Fe3Pt2Ni (space group P4/mmm); EAM (force field); cell volume per atom: 12.2 Å3/atom
Ca8CoPt (space group Fm-3m); MACE-MPA-0 (machine-learned potential); cell volume per atom: 35.6 Å3/atom
VGeO4 (space group I-4), ε_[001] = -2%, uniaxial; PET-OMat-S (machine-learned potential); cell volume per atom: 19.1 Å3/atom
In6BAs7 (space group R3m); N12; cell volume per atom: 26.0 Å3/atom
Be3ZnSeTe3 (space group Pm), biaxially strained by -1% in the (100) plane; PET-OMAD-S (machine-learned potential); cell volume per atom: 21.9 Å3/atom
PdNiGe (space group P4/nmm); r2SCAN; cell volume per atom: 13.5 Å3/atom
ordered Mg0.2Hg0.8Se0.2Te0.8 (space group Imm2), P = 2 GPa; r²SCAN+rVV10; cell volume per atom: 31.7 Å3/atom
α-cristobalite germanium dioxide, biaxially strained by -1% in the (100) plane; rev-vdW-DF2; cell volume per atom: 14.4 Å3/atom; vs observed: unstrained GeO2 (P42/mnm): volume 9.23 Å³/atom (diffraction)
KAl2NbO6 (space group R3); OFR2; cell volume per atom: 10.5 Å3/atom
ordered MgSe0.5Te0.5 (space group R-3m), ε_[1-100] = +0.5%, uniaxial; r2SCAN; cell volume per atom: 23.3 Å3/atom
Y6NbSe12 (space group R-3); MACE-MPA-0 (machine-learned potential); cell volume per atom: 27.1 Å3/atom
magnesium acetylide (space group P4_2/mnm); r²SCAN+rVV10; cell volume per atom: 12.6 Å3/atom
ordered Rb0.75K0.25I (space group Cmmm); r²SCAN+D3(BJ)-ATM; cell volume per atom: 47.9 Å3/atom
zinc metagermanate (space group Amm2), ε_[010] = +1.6%, uniaxial; r2SCAN; cell volume per atom: 14.3 Å3/atom
Ba2SrO3 (space group P-3m1); PET-OMAD-S (machine-learned potential); cell volume per atom: 19.5 Å3/atom
ordered Cd0.6Hg0.4S0.8Se0.2 (space group R3m); HSE06; cell volume per atom: 26.4 Å3/atom
CaPb2SnTe4 (space group P4/mmm); PBEsol; cell volume per atom: 32.5 Å3/atom
MoTlOCl4 (space group C2), +0.75% biaxial strain in the (100) plane; rVV10; cell volume per atom: 24.1 Å3/atom
Cd2Hg2SSe2Te (space group C2); r2SCAN; cell volume per atom: 29.7 Å3/atom
Mg3GaC (space group Pm-3m); vdW-DF2; cell volume per atom: 17.6 Å3/atom
Cu2SnSb (space group R3m); PBEsol; cell volume per atom: 19.4 Å3/atom
Rh3Si2 (space group C2/m); PBEsol; cell volume per atom: 13.7 Å3/atom
In2LuAlSe2S4 (space group P1); r2SCAN; cell volume per atom: 22.4 Å3/atom
Zr4VCr3Ge4 (space group C2/m); SevenNet-0 (machine-learned potential); cell volume per atom: 16.5 Å3/atom
Cs2ThPbS4 (space group P2/m); r²SCAN+SOC; cell volume per atom: 32.3 Å3/atom
SrAl2Te4 (space group I422); LDA; cell volume per atom: 30.8 Å3/atom
Cd4Zn3S6Se (space group R3m), P = 3 GPa; r2SCAN; cell volume per atom: 22.3 Å3/atom
Mg2Pb2Se3Te (space group Cm); r2SCAN; cell volume per atom: 27.0 Å3/atom
Mg2NiZn (space group Fm-3m); MS2; cell volume per atom: 15.1 Å3/atom
Au6CdAg (space group Cmmm); PBEsol; cell volume per atom: 17.2 Å3/atom
SnHfGe2O7 (space group C2); MACE-MPA-0 (machine-learned potential); cell volume per atom: 14.0 Å3/atom
indium niobate (space group P2_12_12); r2SCAN; cell volume per atom: 12.1 Å3/atom; vs observed: InNbO4 (P2/c): volume 11.96 Å³/atom (diffraction)